First-principles data

[DFT-PBEsol] 4H-SiC, (101̄0) surface, H-terminated 10.7 Å slab: ionization potential (IP) = 4.99 eV
[DFT-PBEsol] monoclinic RbLiF₂ (space group C2/c), (001) surface, 11.6 Å thick film: ionization potential (IP) = 6.06 eV
[DFT-PBE] hexagonal GaP, (101̄0) surface, 10.1 Å thick film: ionization potential (IP) = 5.26 eV; vs experiment: GaP (F-43m): ionisation energy = 6.01 eV
[LAK] SnGeTe2 (space group Cm), (010) surface, 8.6 Å film: ionization potential (IP) = 4.43 eV
[vdW-DF-C09] wurtzite MgO (space group P63mc), (11-20) surface, 6.6 Å film: ionization potential (IP) = 5.48 eV; vs experiment: MgO (Fm-3m): ionisation energy = 9.1 eV (UPS)
[DFT-HSE06] GaAlNP (space group P3m1), (11-20) surface, 8.9 Å film: ionization potential (IP) = 5.63 eV
[DFT-PBEsol] MgGeO3 (space group C2/m), (100) surface, 21.3 Å film: ionization potential (IP) = 6.62 eV
[revPBE] MgZnO2 (space group P3m1), (11-20) surface, 6.5 Å film: ionization potential (IP) = 5.68 eV
[rVV10] InSbSe3 (space group R3m), sheet, 2 layers (remark: doubtful): ionization potential (IP) = 5.25 eV
[DFT-PBEsol] trigonal Si₂CGe (space group P3m1), (112̄0) surface, 6.8 Å thick film: ionization potential (IP) = 4.48 eV
[DFT-r2SCAN] Ge₃H, free-standing 2D crystal, F substituted for the outermost H atoms: ionization potential (IP) = 7.34 eV
[optB88-vdW] orthorhombic Ga₂AlSb₃ (space group Imm2), (100) surface, 8.7 Å thick film: ionization potential (IP) = 4.67 eV
[DFT-PBE] Ga2NAs (space group P3m1), (11-20) surface, 7.3 Å film: ionization potential (IP) = 4.97 eV
[DFT-PBEsol] BaFI, free-standing 2D crystal: ionization potential (IP) = 6.84 eV
[DFT-r2SCAN] Sn₃Se₂S₄, free-standing 2D crystal: ionization potential (IP) = 6.83 eV
[DFT-r2SCAN] orthorhombic SnSiO₄ (space group C222₁), (110) surface, 5.1 Å thick film: ionization potential (IP) = 8.61 eV
[HSE06@PBE] monoclinic SbPO₄ (space group P2₁/m), free-standing 2D crystal, number of layers: 2: ionization potential (IP) = 7.28 eV
[DFT-PBEsol] trigonal Al₅GaN₆ (space group P31m), (101̄0) surface, 9.4 Å thick film: ionization potential (IP) = 5.89 eV
[DFT-PBE] orthorhombic Sc₂AlN₃ (space group Immm), (001) surface, 9.2 Å thick film: ionization potential (IP) = 3.33 eV
[DFT-PBEsol] trigonal InGaN₂ (space group P3m1), (112̄0) surface, 5.0 Å thick film: ionization potential (IP) = 5.34 eV
[WC] W₂MoTe₃SSe₂, free-standing 2D crystal (remark: doubtful): ionization potential (IP) = 4.88 eV
[LAK] TiO2 (space group Pnma), (001) surface, 18.0 Å film: ionization potential (IP) = 6.95 eV; vs experiment: TiO2 (P42/mnm): ionisation energy = 7.36 eV (single crystal, (001) face, photoelectron spectroscopy)
[DFT-r2SCAN] zinc-blende SiGe (space group F-43m), (110) surface, 7.8 Å film, hydrogen-capped: ionization potential (IP) = 4.70 eV
[r2SCAN+D3(BJ)] monoclinic H₄CdZnO₄ (space group P2/m), free-standing 2D crystal, number of layers: 2: ionization potential (IP) = 4.26 eV